First-principles data

Calculations on EuPO₃ (P2₁/c) with DFT (r2SCAN) (remark: the magnetic order is undecided) yield a largest local moment of 6.77 μB, a magnetic polarization J of 1.08 T and a magnetic energy difference ΔE = E_other − E_FM (lowest-energy other order) of 1 meV per magnetic atom.
With DFT (r2SCAN), we obtain for KMg₂Fe₃S₇ (R3m) a largest local moment of 3.53 μB, a magnetic polarization J of 0.00 T and a magnetic energy difference ΔE = E_other − E_FM (lowest-energy other order) of -266 meV per magnetic atom.
Measurements on V2WO6 (P42/mnm) find an ordered moment of 0.9 μB (for V, neutron powder diffraction). Calculations on V2WO6 (P-31m) with DFT (r2SCAN) yield a largest local moment of 1.39 μB, a magnetic polarization J of 0.51 T, a magnitude of the spin polarization at the Fermi level of 100 % and a magnetic energy difference ΔE = E_other − E_FM (lowest-energy other order) of 6 meV per magnetic atom.
Calculations on KFe₂S₂ (I4/mmm) with DFT (r2SCAN) yield a largest local moment of 2.97 μB and a magnetic polarization J of 0.00 T.
Calculations on FeV₂SbO₈ (P1) with r2SCAN+U (remark: the magnetic order is undecided) yield a largest local moment of 3.96 μB, a magnetic polarization J of 0.28 T and a magnetic energy difference ΔE = E_other − E_FM (lowest-energy other order) of -7 meV per magnetic atom.
When BaCoO3 (P63/mmc) is measured, the ordered moment is 0.53 μB (hexagonal, chains of face-sharing CoO6 octahedra, for Co, neutron powder diffraction). Calculations on 2H-BaCoO₃ (P6₃/mmc) with DFT (r2SCAN) (remark: the magnetic order is undecided) yield a largest local moment of 0.77 μB, a magnetic polarization J of 0.18 T, a magnitude of the spin polarization at the Fermi level of 100 % and a magnetic energy difference ΔE = E_other − E_FM (lowest-energy other order) of 2 meV per magnetic atom.
With r2SCAN+U, we obtain for Ni2O3 (R-3c) a largest local moment of 1.17 μB, a magnetic polarization J of 0.51 T, a magnitude of the spin polarization at the Fermi level of 100 % and a magnetic energy difference ΔE = E_other − E_FM (lowest-energy other order) of 49.3 meV per magnetic atom.
With r2SCAN+U, we obtain for Mn₂O(BO₃) (P2₁/c) a largest local moment of 4.16 μB, a magnetic polarization J of 0.00 T and a magnetic energy difference ΔE = E_other − E_FM (lowest-energy other order) of -13 meV per magnetic atom.
With DFT (r2SCAN), we obtain for Mn₄FeIr₃N (P4/mmm) a largest local moment of 3.06 μB, a magnetic polarization J of 0.31 T, a magnitude of the spin polarization at the Fermi level of 8 % and a magnetic energy difference ΔE = E_other − E_FM (lowest-energy other order) of -280 meV per magnetic atom.
With r2SCAN+U, we obtain for LiFeO₃ (R3c) a largest local moment of 2.71 μB, a magnetic polarization J of 0.80 T and a magnetic energy difference ΔE = E_other − E_FM (lowest-energy other order) of 15 meV per magnetic atom.
With r2SCAN+U, we obtain for inverse trirutile Mn₂TeO₆ (P4₂/mnm) a largest local moment of 3.42 μB, a magnetic polarization J of 0.00 T and a magnetic energy difference ΔE = E_other − E_FM (lowest-energy other order) of -24 meV per magnetic atom.
With DFT (r2SCAN), we obtain for Co₂H (I4₁/amd) a largest local moment of 1.64 μB, a magnetic polarization J of 1.61 T, a magnitude of the spin polarization at the Fermi level of 70 % and a magnetic energy difference ΔE = E_other − E_FM (lowest-energy other order) of 153 meV per magnetic atom.
With PBE+U, we obtain for CoCrO(AsO₄) (C2/c) a largest local moment of 2.58 μB, a magnetic polarization J of 0.00 T and a magnetic energy difference ΔE = E_other − E_FM (lowest-energy other order) of -8 meV per magnetic atom.
With DFT (r2SCAN), we obtain for TlMn₂ScSe₄ (P3̄m1) a largest local moment of 4.23 μB, a magnetic polarization J of 0.00 T and a magnetic energy difference ΔE = E_other − E_FM (lowest-energy other order) of -98 meV per magnetic atom.
Calculations on MnIrTe (F4̄3m) with DFT (r2SCAN) yield a largest local moment of 3.97 μB, a magnetic polarization J of 0.81 T, a magnitude of the spin polarization at the Fermi level of 81 % and a magnetic energy difference ΔE = E_other − E_FM (lowest-energy other order) of 20 meV per magnetic atom.
Experiment gives YCo (amorphous) a saturation moment per atom of 0.3 μB (film, 4.2 K). With DFT-PBE, we obtain for CrB-type YCo (Cmcm) a largest local moment of 0.79 μB, a magnetic polarization J of 0.00 T, a magnitude of the spin polarization at the Fermi level of 0.0 % and a magnetic energy difference ΔE = E_other − E_FM (lowest-energy other order) of -14 meV per magnetic atom.